Simulation summary

## vacancy-ordered double perovskite Cs2ZrBr6 (Fm-3m), on the lattice of Rb2ZrBr6
HSE06 results
calculated min. direct gap: 3.817 eV
expt.: Cs2ZrBr6 (Fm-3m): optical gap = 3.76 eV (nanostructure, UV-visible absorption onset)

## CrRh4 (I4/mmm)
r2SCAN results
remark: without LO-TO splitting
ω_max(Γ): 275 1/cm

## La2Lu3ZrGa4 (C222)
HSE06 results
calculated electronic band gap: 0.00 eV

## HfTaW2Si2 (Fmm2, No. 42)
HSE12s results
lowest optical phonon frequency at Γ (imaginary shown as negative): 67.24 1/cm

## Cd2InPN4 (Pmn21), on the lattice of Mg2InPN4
r²SCAN+D4 results
lowest optical phonon frequency at Γ (imaginary shown as negative): 60.23 1/cm

## HfZn3 (Pm-3m)
MACE-MPA-0 (machine-learned potential) results
formation energy from the elements: -0.21 eV per atom

## MgZn2F6 (P-31m), at 12 GPa
DD-RSH-CAM results
calculated min. direct gap: 12.61 eV

## TiNbRu3Ga (Amm2, No. 38), -3% axial strain in the [001] direction
PBEsol results
electronic density of states near the Fermi level (within about 0.2 eV): 0.222 states/eV per atom
elastic strain energy: 11.18 meV per atom
σ_uniaxial (tensile > 0): -8.268 GPa

## ordered Hf0.5Ti0.5O2 (I41md, No. 109), +2.4% axial strain in the [001] direction
HSE06 results
calculated min. direct gap: 4.124 eV
elastic strain energy: 8.080 meV per atom
σ_uniaxial (tensile > 0): 9.304 GPa

## Pd2ZnAl (P4/mmm), on the lattice of Pd2AuAl
MS-B86bl results
calculated electronic band gap: 0.00 eV

## In2Al4P3Sb3 (P3m1, No. 156), (11-20) in-plane biaxial strain of -3%, no out-of-plane cell relaxation
MACE-MPA-0 (machine-learned potential) results
elastic strain energy: 23.32 meV per atom
average in-plane normal stress (+ tensile, − compressive): -5.004 GPa

## platinum (I4/mmm, No. 139)
LDA results
electronic density of states near the Fermi level (within about 0.2 eV): 1.122 states/eV per atom
avg. Fermi velocity vF: 6.588 10⁵ m/s
ħω_p (directional average): 9.985 eV
basal-plane Drude plasma energy ħω_p: 9.760 eV
Drude plasma energy ħω_p along the c axis: 10.42 eV
(ρλ)_avg over directions: 3.856 10⁻¹⁶ Ω m²
expt.: Pt (Fm-3m): plasma energy = 5.1 eV, plasma energy = 5.15 eV (Drude fit by eye to infrared optical constants); Pt (fcc, Fm-3m): plasma energy = 5.15 eV (optical)

## pyrite-type GeN2, (001) biaxial strain, ε = +1%
r2SCAN results
D_calc: 6.431 g/cm^3
mean nearest-neighbour distance: 1.638 Å
distance from germanium to the closest atom in its first coordination shell: 2.001 Å
longest Ge bond length in the first coordination shell: 2.030 Å
out-of-plane strain ε⊥ for the (001) orientation: -0.476 %

## Ga2AlAsSb2 (P3m1, No. 156)
PBEsol results
modulus of rigidity (Hill average): 31.59 GPa
Young's modulus (Voigt–Reuss–Hill average): 79.78 GPa
elastic stiffness c11: 101.5 GPa
elastic stiffness c12: 35.20 GPa
elastic stiffness c13: 29.52 GPa
elastic stiffness c33: 112.8 GPa

## Ba3CdO4 (Cmmm)
MACE-MPA-0 (machine-learned potential) results
remark: without LO-TO splitting
ω_max(Γ): 401 1/cm

## InAl3N2As2 (P3m1, No. 156), at 10 GPa
PBEsol results
remark: without LO-TO splitting
ω_max(Γ): 727 1/cm

## In3NSb2 (I-4m2, No. 119)
r2SCAN results
formation energy from the elements: 0.11 eV per atom

## titanium(III) nitride, (111) biaxial strain, ε = +1%
GFN1-xTB (tight binding) results
lowest optical phonon frequency at Γ (imaginary shown as negative): 275.6 1/cm

## K2NaAu3C6 (C2/m)
PBEsol results
⟨ε∞⟩: 4.501
long-wavelength refractive index n∞ averaged over polarisation directions: 2.122

## Ba4Zn3AgGe4 (I-42m)
PET-OMat-S (machine-learned potential) results
compression modulus: 34 GPa

## Y2ScMg (P4mm, No. 99)
PET-OMat-S (machine-learned potential) results
remark: without LO-TO splitting
ω_max(Γ): 223 1/cm

## MgCuGa (P-62m, No. 189)
r²SCAN+SOC results
volume per atom: 15.9 Å³/atom

## TiNi2In (Fm-3m)
r2SCAN results
lattice parameter a: 6.072 Å
D_calc: 8.311 g/cm^3
mean nearest-neighbour distance: 2.629 Å
expt.: a = 6.098 Å (X-ray diffraction)

## ordered Mg0.75Hg0.25Te (P-43m, No. 215), at 2 GPa
rSCAN results
calculated electronic band gap: 1.73 eV

## K2IClF2 (I4mm, No. 107)
TASK results
calculated electronic band gap: 2.58 eV

## In2GaP2As (Cm, No. 8)
PET-OMat-S (machine-learned potential) results
compression modulus: 58 GPa

## FeCo3Ni2Zn2N2 (Fmmm, No. 69)
HSE06 results
calculated electronic band gap: 0.00 eV

## KNaTl2I4 (P2/m, No. 10)
r2SCAN results
volume per atom: 41.7 Å³/atom

## NbAu5 (P2/m, No. 10)
r2SCAN results
electronic density of states near the Fermi level (within about 0.4 eV): 0.713 states/eV per atom

## AgCuCdGeS4 (I-4)
LDA results
directionally averaged hole effective mass (harmonic mean): 0.188 m_e

## Y2TiNiCu2Al3 (Amm2, No. 38)
SevenNet-l3i5 (machine-learned potential) results
formation energy from the elements: -0.48 eV per atom

## Pt3P2 (P-4m2, No. 115)
BEEF-vdW results
volume per atom: 16.1 Å³/atom